DFT (PBEsol) predicts that MnFe$_7$B$_4$ (space group Cmm2, #35) (+1.2% (001) biaxial strain) has a computed energy gap of 0.00 eV.
GFN1-xTB (tight binding) gives Ge$_5$Si$_7$ (space group P3m1, #156) a bulk modulus B$_0$ of 78 GPa.
DFT (PBE) predicts that Ni$_3$Cu$_4$ (space group C2/m, #12) (under uniaxial strain of +1% in the [010] direction) has a net spin moment of 0.04 μB per atom.
DFT (r2SCAN) gives InBPSb (space group R3m, #160) a min. optical phonon freq. at Γ (imag. as negative) of 68.61 cm⁻¹.
PET-OMat-S (machine-learned potential) predicts that SnSi$_3$CGe$_3$ (space group Cm, #8) (+1.5% (100) biaxial strain) has an E$_{strain}$ of 5.140 meV per atom and a mean in-plane stress (negative in compression) of 2.645 GPa.
DFT (PBE) predicts that AlWCo$_6$ (space group P$\bar{6}$m2, #187) has an electronic density of states near the Fermi level (within about 0.2 eV) of 1.123 states/eV per atom, a spin polarization near the Fermi level of -58.50 % and a maximum atom-resolved spin moment of 1.040 μ_B.
As measured, CdCr2S4 (Fd-3m) has an ordered moment of 3 μB (normal cubic spinel, single crystal, for Cr, 2 K, SQUID magnetometry). LDA+U predicts that spinel CdCr$_2$S$_4$ (space group Fd$\bar{3}$m, #227) has a maximum atom-resolved spin moment of 2.843 μ_B.
DFT (PBEsol) gives Ni$_4$HfZrSi$_4$ (space group Cmmm, #65) (under uniaxial strain of +1% in the [010] direction) a computed energy gap of 0.00 eV.
DFT (PBEsol) predicts that NbTaW$_2$ (space group P4/mmm, #123) has an elastic modulus C$_{13}$ of 188.8 GPa, an elastic modulus C$_{33}$ of 402.9 GPa, an elastic modulus C$_{44}$ of 73.06 GPa, a Drude plasma energy ħω_p averaged over directions of 8.188 eV, an intraband plasma energy for polarisation parallel to the basal plane of 8.158 eV and a free-carrier plasma energy in the c direction of 8.249 eV.
DFT (PBEsol) gives CdZn$_3$S$_3$Se (space group P3m1, #156) a mean atomic volume of 21.3 Å³ per atom.
DFT (PBEsol) gives SrCaNb$_2$O$_6$ (space group P4/mmm, #123) a ΔE$_f$ of -2.89 eV/atom.
vdW-DF predicts that TaNbMo$_2$Al$_{12}$ (space group Pmmm, #47) (under uniaxial strain of -3.6% in the [100] direction, other dimensions fixed) has a computed energy gap of 0.00 eV.
SCAN gives Li$_3$SbNi$_2$O$_6$ (space group C2/c, #15) a net spin moment of 0.33 μB per atom.
DFT (PBE) predicts that InAl$_2$N$_3$ (space group P3m1, #156) (-4.5% (0001) biaxial strain) (remark: doubtful) has an average high-frequency dielectric constant of 5.797.
MACE-MPA-0 (machine-learned potential) gives B$_2$NP (space group P3m1, #156) a mean atomic volume of 9.1 Å³ per atom.
DFT (PBEsol) predicts that PbSnO$_2$Se (space group P4/mmm, #123) has a computed energy gap of 0.00 eV.
DFT (PBEsol) gives ScTaMnCo (space group P4mm, #99) (remark: doubtful: it includes the strain energy of another functional's geometry) a ΔE$_f$ of -0.22 eV/atom.
In the lab, PbSe (Fm-3m) shows a smallest direct gap of 0.29 eV (rocksalt, 300 K). DFT (PBEsol) predicts that B1 PbSe has a computed lowest direct band-gap energy E$_{dir}$ of 0.351 eV.
As measured, GeSe (Pnma) has a formation enthalpy of -50.3 kJ/mol (298.15 K, fluorine combustion calorimetry). MS2 predicts that rock salt GeSe has a ΔE$_f$ of -0.18 eV/atom.
Experiment gives CuCl (F-43m) an electron mass of 0.5 m_e (quoted handbook value). DFT (PBE) gives beta-CuCl a m$_e$* of 0.22 m₀.
DFT (LDA) gives TaGeC$_2$ (space group P3m1, #156) (ordered, space group P3m1, 12% unlike pairs) a ρ of 9.120 g cm⁻³, an average nearest-neighbor distance of 2.000 Å, a unit-cell parameter a of 3.262 Å and a unit-cell parameter c of 21.94 Å.
PET-OMAD-S (machine-learned potential) predicts that VW$_4$Si$_{10}$ (space group I4/mmm, #139) (+1% (100) biaxial strain) has an E$_{strain}$ of 3.733 meV per atom and a mean in-plane stress (negative in compression) of 4.430 GPa.
DFT (PBE) predicts that Zn$_3$V$_2$O$_8$ (space group Cmce, #64) has a mean atomic volume of 11.6 Å³ per atom.
DFT (PBE) predicts that ZrTiGe$_2$ (space group Amm2, #38) (under uniaxial strain of +0.75% in the [100] direction) has a unit-cell parameter a of 7.608 Å, a length of lattice vector b of 3.849 Å, a unit-cell parameter c of 4.873 Å, a ρ of 6.617 g cm⁻³, an average nearest-neighbor distance of 2.674 Å and a shortest Ge nearest-neighbour distance of 2.639 Å.